r²SCAN predicts that SnGe3 [P-6m2] (-1% biaxial strain in the (0001) plane) has a strain perpendicular to the (0001) plane of 0.367 %.
PET-OMat-S (machine-learned potential) gives TaW2PtSe8 [P-6m2] (remark: doubtful: it includes the strain energy of another functional's geometry) an E<sub>f</sub> of -0.42 eV per atom.
PET-OMAD-S (machine-learned potential) gives Ag<sub>4</sub>Rh<sub>2</sub>HgSi [R3m, rhombohedral] an E<sub>f</sub> of 0.00 eV per atom.
WC gives Ca<sub>2</sub>TiSnO<sub>6</sub> [P4mm, tetragonal] an average electron effective mass of 0.68 mₑ.
PBE+D3 gives ordered In<sub>0.25</sub>Ga<sub>0.75</sub>N [Pm, monoclinic] a harmonic mean of the directional hole effective masses of 0.312 mₑ.
vdW-DF-cx gives RuCoSi<sub>4</sub> [R-3m, rhombohedral] (at 4 GPa) an electronic density of states near the Fermi level (within about 0.4 eV) of 0.385 states/eV per atom.
PBEsol gives RuMg [P4/mmm, tetragonal] an average volume per atom of 15.1 Å³/atom.
optB88-vdW gives WMoS<sub>3</sub>Se [P3m1, trigonal] an average volume per atom of 19.0 Å³/atom.
MACE-MPA-0 (machine-learned potential) gives MnFePtNi9 [P3m1] (-2.4% biaxial strain in the (0001) plane) a strain-induced change in total energy of 19.89 meV per atom and an average in-plane stress (tensile positive) of -12.14 GPa.
GFN1-xTB (tight binding) gives 3R-MoSSe [R3m] (+2% uniaxial strain along [11-20]) a calculated VBM–CBM gap of 0.95 eV. When MoSSe (P3m1) is measured, the optical gap is 1.68 eV (film, 1 layer, photoluminescence).
PBE predicts that Y<sub>2</sub>Mn<sub>12</sub>As<sub>7</sub> [P-3, trigonal] has an E<sub>f</sub> of -0.34 eV per atom.
LDA gives CrMnP<sub>2</sub>S<sub>6</sub> [C2, monoclinic] (+0.5% biaxial strain in the (001) plane) a total magnetic moment per atom of 0.70 μB/atom.
GW (G₀W₀@PBE) gives tungstic oxide (WO<sub>3</sub>) [P4/nmm, tetragonal] (-4.5% biaxial strain in the (110) plane, other dimensions held) a calculated VBM–CBM gap of 1.20 eV. In the lab, unstrained WO3 (phase not stated) shows a band gap of 2.8 eV (orthorhombic).
r²SCAN+SOC gives a 2D sheet of lead(II) selenite (PbSeO<sub>3</sub>) an ionization energy of 6.24 eV.
AM05 predicts that wurtzite gallium(III) phosphide [P6<sub>3</sub>mc, hexagonal] has a harmonic mean of the directional hole effective masses of 0.249 mₑ. Experimentally, GaP (F-43m) has a hole mass of 0.6 m_e (single value).
PBEsol0 gives Ni2GeO4 [Fd-3m] (+1.5% biaxial strain in the (001) plane) a max. atomic spin moment m<sub>s</sub> of 1.704 μB. When unstrained Ni2GeO4 (spinel, Fd-3m) is measured, the ordered moment is 2.2 μB (for Ni, neutron diffraction).
MACE-MPA-0 (machine-learned potential) gives Fe<sub>2</sub>MnNi [P3m1, trigonal] an average volume per atom of 11.1 Å³/atom.
HSE06@PBE gives Mg<sub>4</sub>NPCl<sub>2</sub> [I-4m2, tetragonal] a calculated E<sub>g</sub> (direct) of 2.780 eV.
r²SCAN gives VSSe [P-6m2, hexagonal] a calculated VBM–CBM gap of 0.00 eV.
PBE predicts that YCo<sub>3</sub>AlSi [P6<sub>3</sub>/mmc, hexagonal] has an E<sub>f</sub> of -0.55 eV per atom.
PBE gives Sc<sub>2</sub>YAl<sub>2</sub>N<sub>5</sub> [C2/m, monoclinic] (remark: doubtful) an average electron effective mass of 0.33 mₑ.
PET-OMat-S (machine-learned potential) predicts that Zr<sub>2</sub>Ti<sub>2</sub>Pt<sub>3</sub>Si<sub>5</sub> [C2, monoclinic] has a lowest zone-center optical phonon frequency (negative if imaginary) of 35.57 cm⁻¹.
PBE gives Ge<sub>3</sub>Sc<sub>2</sub>Se<sub>3</sub>Te<sub>3</sub> [C2/m, monoclinic] (+0.8% uniaxial strain along [001]) a cell parameter a of 12.74 Å, a unit-cell edge length b of 5.782 Å, a cell length c of 8.208 Å, a crystal density of 5.315 g/cm³, an average distance from each atom to its closest neighbor of 2.790 Å and a d<sub>min</sub>(Sc–first shell) of 2.724 Å.
PBE+U gives Ba<sub>4</sub>Hf<sub>3</sub>VO<sub>12</sub> [P4/mmm, tetragonal] a total magnetic moment per atom of 0.05 μB/atom.
HSE06@PBE gives 14H-SiC [P3m1] (-3.6% biaxial strain in the (0001) plane, other dimensions held) a calculated VBM–CBM gap of 2.56 eV. Experiment gives unstrained SiC (phase not stated) a band gap of 2.3 eV (298 K, one of two polymorphs).
PBEsol gives BAlNSb [Pmm2, orthorhombic] (at 6 GPa) a cell parameter a of 2.754 Å, a unit-cell edge length b of 3.720 Å, a cell length c of 5.305 Å, a crystal density of 5.303 g/cm³, an average distance from each atom to its closest neighbor of 1.864 Å and a d<sub>min</sub>(N–first shell) of 1.565 Å.
PBE gives InGaAlSb<sub>3</sub> [P3m1, trigonal] (remark: doubtful) a G<sub>VRH</sub> of 20.92 GPa, a VRH Young's modulus of 53.98 GPa, an elastic constant C<sub>11</sub> of 70.84 GPa, an elastic constant C<sub>12</sub> of 35.33 GPa, an elastic constant C<sub>13</sub> of 21.55 GPa and an elastic constant C<sub>33</sub> of 87.05 GPa.
PBE predicts that cubic rubidium hexabromostannate(IV) has an average volume per atom of 37.0 Å³/atom.
PET-OMat-S (machine-learned potential) gives TaNbWC<sub>3</sub> [Imm2, orthorhombic] an average volume per atom of 11.1 Å³/atom.
r²SCAN gives NiAs-type manganese monoarsenide an electronic density of states near the Fermi level (within about 0.2 eV) of 0.406 states/eV per atom, an average Fermi velocity of 5.618 10⁵ m/s, a spin polarization near E<sub>F</sub> of 12.43 % and a max. atomic spin moment m<sub>s</sub> of 3.760 μB. Experimentally, it has an ordered moment of 3.5 μB (NiAs type, powder, for Mn, 130 K, magnetic form factor extrapolated to zero scattering vector, neutron diffraction).
PBE predicts that a 2D sheet of tungsten telluride (WTe<sub>2</sub>) (+1% biaxial strain in its plane) has a calculated VBM–CBM gap of 0.86 eV.
LAK gives LaLu<sub>2</sub>AlO<sub>6</sub> [P3m1, trigonal] (remark: doubtful) a harmonic mean of the directional hole effective masses of 5.804 mₑ.